{"compound": "MgCu2-type Ni2Sc", "method": "DFT (r2SCAN)", "ΔEf [eV per atom]": -0.49, "expt.": "formation enthalpy -129 kJ/mol (powder, direct synthesis calorimetry)"}